First-principles data

We ran DFT-HSE06 on ordered GaP0.6As0.4 (I-4m2, No. 119) and found that its calculated electronic band gap is 2.08 eV. In experiments on GaP0.6As0.4 (alloy, F-43m), the band gap is 2.1 eV (300 K).